First-principles data

formula & space group & case & theory & remark & result & measured \\
\hline
Ta4Ir5P5 & I-4 & - & PBE0-1/3 & - & theoretical band gap 2.87 eV & - \\
Bi2AsSe2 & C2/m & at 8 GPa & LDA & - & theoretical band gap 0.00 eV & - \\
rhombohedral Ta$_4$Si$_3$P & R$\bar{3}$m & - & PET-MAD-S 1.6 (machine-learned potential) & - & heat of formation -0.16 eV/atom & - \\
cubic W$_5$Ti$_3$ & Im$\bar{3}$m & - & HSE03+SOC & - & theoretical band gap 0.00 eV & - \\
tetragonal Al$_2$NiIr$_2$MnSc$_2$ & P$\bar{4}$m2 & - & r2SCAN & doubtful & volume 15.0 Å3/atom & - \\
rhombohedral PbCaC$_2$O$_6$ & R$\bar{3}$ & - & PBEsol & - & median of the optical transition energies 7.514 eV; hole conductivity effective mass (directional harmonic mean) 2.804 m_e & - \\
hexagonal Cd$_3$S$_2$Se & P6$_3$mc & - & PBEsol & - & heat of formation -0.60 eV/atom & - \\
MoSeTe & P3m1 & - & LDA & - & volume 21.7 Å3/atom & - \\
orthorhombic SnAlFe$_{14}$ & Cmmm & - & HSE06 & - & density of electronic states g(E) within roughly 0.4 eV on either side of the Fermi level 0.409 states/eV per atom; spin polarization around the Fermi energy -43.97 %; max. atomic spin moment m$_s$ 3.106 μB & - \\
α-GeS & - & sheared by +1.8% between the [010] and [001] axes & rev-vdW-DF2 & - & strong-absorption edge at α = 10 × 10⁴ cm⁻¹ 1.807 eV; optical reflectivity at a wavelength of 589 nm 45.08 %; 589 nm refractive index 4.839; 193 nm refractive index 1.143; extinction coefficient κ (λ = 193 nm) 2.564 & unstrained GeS (Pnma): refractive index = 3.5 (single crystal, 298 K, zero-frequency limit, electronic part only) \\
triclinic C$_{26}$H$_{10}$F$_2$N$_4$S$_2$ & P$\bar{1}$ & pressurized to 1 GPa & HSE06+D3 & - & theoretical band gap 0.91 eV & - \\
orthorhombic HfNa$_2$F$_6$ & Immm & - & PBEsol & - & Hill shear modulus 28.66 GPa; isotropic Young's modulus in the Voigt–Reuss–Hill (VRH) scheme 73.25 GPa; Poisson's ratio (Hill) 0.278; speed of sound (longitudinal, polycrystalline) 4.319 km s⁻¹; isotropic aggregate V$_S$ 2.395 km s⁻¹ & - \\
beta-RuTa & - & pressurized to 4.5 GPa & PET-OMAD-S (machine-learned potential) & - & volume 15.2 Å3/atom & RuTa (Pm-3m) at ambient pressure: volume = 16.19 Å³/atom (diffraction) \\
hexagonal Ni$_3$TiGe$_2$ & P6$_3$/mmc & -2.4% [0001] uniaxial strain & PBEsol & - & volume 12.2 Å3/atom & - \\
orthorhombic Sc$_2$S$_2$Se & Immm & - & HSE06 & - & heat of formation -2.07 eV/atom & - \\
rhombohedral MgGaInO$_4$ & R3m & (0001) biaxial strain, ε$_∥$ = +1.6%, ε$_⊥$ = 0 & optB88-vdW & - & electron band mass 0.22 m_e & - \\